formula  symmetry  case  measured  method  theoretical band gap [eV]
Cs2 Ge3 Te8 Zn1  #19  -  band gap 1.07 eV (orthorhombic)  r2SCAN0  2.14
portlandite Ca(OH)2  -  -  -  AM05  4.24
Bi2 Ca1 Mg2  #164  -  -  GGA-PBEsol  0.51
kyawthuite (BiSbO4)  -  -  -  revPBE  2.16
As2 Br3 Cd4  #205  -  -  r2SCAN-L  1.25
O1 S6 Sn2 Sr2 Zn1  #113  geometry: r2SCAN  band gap 3.52 eV  G0W0@PBE  3.50